CeNiPtGe2 (P21/m) / r²SCAN / volume: 18.0 Å³/atom
double perovskite Ba2ScSbO6 / r²SCAN+rVV10 / volume: 13.8 Å³/atom
CaPdTeO6 (P-31c, trigonal) / r²SCANh / volume: 12.8 Å³/atom
LuPt2B (P6222) / r²SCAN / volume: 15.8 Å³/atom
ScSn7O16 (Immm) / r²SCANh / volume: 12.1 Å³/atom
La5RhSb2 (Pnma) / r²SCAN+rVV10 / volume: 30.9 Å³/atom
OsTe2 (osmium telluride) (Pnnm, orthorhombic) / r²SCAN / volume: 23.2 Å³/atom; vs lab value: OsTe2 (Pa-3): volume 21.81 Å³/atom (diffraction)
Hg3BeS4 (mercury beryllium sulfide) (I-42m, tetragonal) / r²SCAN+rVV10 / volume: 22.1 Å³/atom
YCo2Ge2 (yttrium cobalt germanide) (I4/mmm, tetragonal), treated as non-magnetic / r²SCAN / volume: 15.5 Å³/atom
Tc3CoRu9 (Pm) / r²SCAN / volume: 13.7 Å³/atom
Li2ZnSnO4 (lithium zinc tin oxide) (I-4m2, tetragonal) / r²SCAN / volume: 9.8 Å³/atom
Nd2NCl3 (Pbcn, orthorhombic) / r²SCAN+rVV10 / volume: 23.8 Å³/atom
LiAlSi (lithium aluminum silicide) (F-43m, cubic) / r²SCAN / volume: 17.3 Å³/atom; vs lab value: volume 17.38 Å³/atom (diffraction)
HfTaSe4 (hafnium tantalum selenide) (C2/m, monoclinic) / r²SCAN+rVV10 / volume: 23.5 Å³/atom
LiGdCu2Sb2 (lithium gadolinium copper antimonide) (P-3m1, trigonal) / r²SCAN / volume: 19.8 Å³/atom
Ra11Sb10 (radium antimonide) (Immm, orthorhombic) / r²SCAN+rVV10 / volume: 42.5 Å³/atom